First-principles data

HSE06+D3 run on Tl2AlSe2Br (I-4m2) finished: atomic volume = 26.5 Å³/atom
DFT-PBE run on NiAs-type IrTe finished: atomic volume = 20.7 Å³/atom [measured: volume 18.09 Å³/atom (diffraction)]
DFT (r2SCAN) run on KLaBe4N4 (I4/mcm, No. 140) finished: atomic volume = 12.6 Å³/atom
DFT (r2SCAN) run on RaBaO2 (P-3m1, No. 164) finished: atomic volume = 22.4 Å³/atom
DFT (r2SCAN) run on W2P3 (C2/m, No. 12) finished: atomic volume = 15.6 Å³/atom
DFT (r2SCAN) run on ScB6S4 (R-3, No. 148) finished: atomic volume = 12.8 Å³/atom
r²SCAN+rVV10 run on ScTe5 (Fmm2, No. 42) finished: atomic volume = 34.7 Å³/atom
r²SCAN+rVV10 run on KAc3P2Te2 (R-3m) finished: atomic volume = 35.4 Å³/atom
DFT (LDA) run on Cu2Ta3PS4 (Pm, No. 6) finished: atomic volume = 15.5 Å³/atom
DFT (r2SCAN) run on LiPtAl2 (Fm-3m, No. 225) finished: atomic volume = 13.8 Å³/atom [measured: volume 13.44 Å³/atom (diffraction)]
DFT (r2SCAN) run on Cs6Zn2O5 (Cm) finished: atomic volume = 25.8 Å³/atom
DFT-PBE run on ThMgSb (I4/mmm, No. 139) finished: atomic volume = 27.0 Å³/atom
r²SCAN+rVV10 run on TlCdAsS3 (C2/m, No. 12) finished: atomic volume = 24.7 Å³/atom
DFT (r2SCAN) run on TiCoNi2 (P4/mmm, No. 123) finished: atomic volume = 11.4 Å³/atom
r²SCAN+rVV10 run on LiZnPS4 (I-4, No. 82) finished: atomic volume = 20.9 Å³/atom [measured: volume 20.96 Å³/atom (diffraction)]
DFT (r2SCAN) run on Lu5Pt2Sb (I4/mcm, No. 140) finished: atomic volume = 23.8 Å³/atom
DFT (r2SCAN) run on ErRhGa (Pnma, No. 62) finished: atomic volume = 18.3 Å³/atom
DFT (r2SCAN) run on LaMgAl4 (F-43m, No. 216) finished: atomic volume = 20.9 Å³/atom
DFT (r2SCAN) run on ZrAs (Fm-3m, No. 225) finished: atomic volume = 20.3 Å³/atom [measured: ZrAs (P63/mmc): volume 20.16 Å³/atom (diffraction)]
r²SCAN+rVV10 run on NiPd3Te4 (I-42m, No. 121) finished: atomic volume = 22.1 Å³/atom
DFT (r2SCAN) run on monoclinic Cu2SiS3 (Cc, No. 9) finished: atomic volume = 17.4 Å³/atom
r²SCAN+rVV10 run on PbCuI3 (R3m, No. 160) finished: atomic volume = 35.6 Å³/atom
DFT (r2SCAN) run on LiPtIn2 (Fm-3m, No. 225) finished: atomic volume = 17.5 Å³/atom
DFT (r2SCAN) run on Y3O4I (P4/mmm, No. 123) finished: atomic volume = 18.0 Å³/atom
DFT (r2SCAN) run on Cu2InNbSe4 (Ama2, No. 40) finished: atomic volume = 26.4 Å³/atom
r²SCAN+rVV10 run on BaOsO5 (R32), no spin finished: atomic volume = 14.5 Å³/atom
hybrid DFT (HSE06) run on delafossite CuScO2 (R-3m, No. 166) finished: atomic volume = 12.8 Å³/atom [measured: volume 12.75 Å³/atom (diffraction)]
r²SCAN+rVV10 run on RbI3 (Pnma, No. 62) finished: atomic volume = 42.8 Å³/atom
DFT (r2SCAN) run on RaPd3 (Pnma) finished: atomic volume = 24.8 Å³/atom
DFT (r2SCAN) run on BaCaSiS4 (Pnma) finished: atomic volume = 25.9 Å³/atom
r²SCAN+D4 run on ThSiN (R-3m, No. 166) finished: atomic volume = 19.1 Å³/atom
HSE06+D3 run on BeGaAsI (I-4m2, No. 119) finished: atomic volume = 23.8 Å³/atom